Simulation summary

- Bi2TiMoO8 [C2]: HSE06 calculated largest energy gap near the Fermi level 2.829 eV, calculated occupied-unoccupied gap 2.829 eV
- Ge4Se3S, As substituting for S in a sheet, 1 in 4: HSE06 work function φ 4.77 eV
- PtNiAl3 [P3m1], (11-20) surface, 4.1 Å film: LDA (remark: doubtful: it includes the strain energy of another functional's geometry) surface energy 1.79 J m⁻²
- MnP-type PtGe [Pnma]: optB88-vdW (remark: doubtful: it includes the strain energy of another functional's geometry) formation energy per atom -0.44 eV atom⁻¹; vs measured: formation enthalpy -90.79 kJ/mol, or -0.4705 eV/atom (direct synthesis calorimetry)
- AlGaNAs [R3m], In(Al), 1 in every 7 substituted: PBEsol unit-cell parameter a 3.541 Å, lattice constant c 18.16 Å, mean dopant–neighbour distance over the 3 closest atoms 2.436 Å, ΔV/V (per-atom volumes) 2.624 %
- β-cristobalite SiO2 [I-42d], (110) surface, 5.3 Å film: PBE (remark: doubtful: it includes the strain energy of another functional's geometry) surface energy 1.26 J m⁻²; vs measured: SiO2 (amorphous): mean surface energy 0.26 J/m² (296 K, total surface energy (enthalpy), heat of solution)
- anatase TiO2(110), 9.3-Å-thick slab: PBEsol calculated energy band gap 2.27 eV; vs measured: bulk TiO2 (anatase, I41/amd): band gap 3.2 eV
- wurtzite ZnSe [P63mc], (11-20) surface, 8.1 Å film: r²SCAN mean distance to the closest neighbouring atom 2.394 Å, vertical distance between the film's topmost and bottommost nuclei 6.310 Å, minimum distance between any two atoms 2.370 Å